Simulation summary

Task: estimate the PBE0@PBE result for MgGa2GeN4 in I-4 (+3% biaxial strain in the (110) plane, other dimensions held).
Answer: calculated band gap 3.28 eV

Q: What does vdW-DF-cx give for IrRhCo2 in P3m1?
A: The calculated band gap is 0.00 eV.

Task: estimate the r2SCAN meta-GGA result for the calcium lead niobium oxide CaPbNb2O6 in P4/mmm.
Answer: calculated band gap 0.00 eV

Q: What does GGA-PBE give for the gold tin antimonide AuSn8Sb in C222 (biaxial ε∥ = -0.75%, (001) plane)?
A: The calculated band gap is 0.00 eV.

Q: What does PW91 give for ZrRh3 in Pm-3m (on the lattice of VRh3)?
A: The calculated band gap is 0.00 eV.

Task: estimate the HSE06@PBE result for Ba2ZrSnO6 in P4/mmm (-3% uniaxial strain along [001], other dimensions held).
Answer: calculated band gap 4.54 eV
As measured, unstrained BaZr0.5Sn0.5O3 (alloy, Pm-3m) has a band gap of 4.2 eV (UV-vis diffuse reflectance at room temperature).

Q: What does SCAN give for hcp Tc in P63/mmc (at 10 GPa)?
A: The calculated band gap is 0.00 eV.
As measured, Tc (P63/mmc) at ambient pressure has a band gap of 0 eV (a metal, no gap).

Q: What does HSE03 give for SbAlAs2 in P3m1 (on the lattice of GaAlAs2)?
A: The calculated band gap is 0.00 eV.

Task: estimate the DFT-LDA result for the potassium tin iodide KSn2I5 in I4/mcm.
Answer: calculated band gap 1.37 eV

Q: What does HSE06 hybrid DFT give for Cd2SSe in P3m1 (P3m1 order with 17% unlike pairs)?
A: The calculated band gap is 1.70 eV.

Q: What does r2SCAN meta-GGA give for fluorite-type CoSi2 in Fm-3m (-1% biaxial strain in the (111) plane)?
A: The calculated band gap is 0.00 eV.

Q: What does GGA-PBEsol give for AlGaNP in P3m1 (biaxially strained by +2% in the (0001) plane, cell otherwise fixed)?
A: The calculated band gap is 0.00 eV.

Task: estimate the GGA-PBE result for the chromium titanium tantalum carbide CrTi2TaC4 in Cmmm (+2% [001] uniaxial strain).
Answer: calculated band gap 0.00 eV

Q: What does mBJ give for the yttrium lutetium aluminum oxide YLuAl2O6 in P-3m1?
A: The calculated band gap is 5.56 eV.

Task: estimate the rev-vdW-DF2 result for CN2Ta2Ti in Amm2.
Answer: calculated band gap 0.00 eV

Task: estimate the GGA-PBEsol result for Ge2N4Si in I-42d (biaxially strained by -3.6% in the (001) plane, cell otherwise fixed).
Answer: calculated band gap 3.20 eV